Calculated properties

When GaP (wurtzite, P63mc) is measured, the band gap is 2.13 eV (nanostructure, 4 K). PBE0 predicts that wurtzite gallium phosphide has a computed minimum direct band gap of 2.908 eV.
WC predicts that Co3Si2 (P-6m2, #187) (remark: doubtful: it includes the strain energy of another functional's geometry) has a ΔH_f of -0.36 eV per atom.
GGA-PBEsol predicts that Mn2PbSb (P-6m2, #187) (+2% biaxial strain in the (0001) plane, other dimensions held) has a D(E) averaged from about 0.2 eV below to about 0.2 eV above E_F of 0.509 states/eV per atom, an average band velocity magnitude at E_F of 5.185 10⁵ m/s, a DOS spin polarization near E_F of -7.73 % and a maximum local spin moment of 3.587 μ_B.
SevenNet-l3i5 (machine-learned potential) gives ordered Sn0.5Ge0.5 (Pmma, #51) a ΔH_f of 0.03 eV per atom.
Experiment gives NaF (Fm-3m) at ambient pressure a melting point of 1265 K. r²SCAN predicts that rock-salt NaF (Fm-3m) (at 3 GPa) has a temperature of fusion (T_fus) of 1594 K.
GGA-PBE predicts that SnSiO4 (F-43m) has a ΔH_f of -1.93 eV per atom.
PBE+U gives CoF5Sr (C2/c, #15) a ΔH_f of -3.12 eV per atom.
GGA-PBE gives a 2D sheet of In2STe2 a D(E) averaged from about 0.2 eV below to about 0.2 eV above E_F of 0.367 states/eV per atom.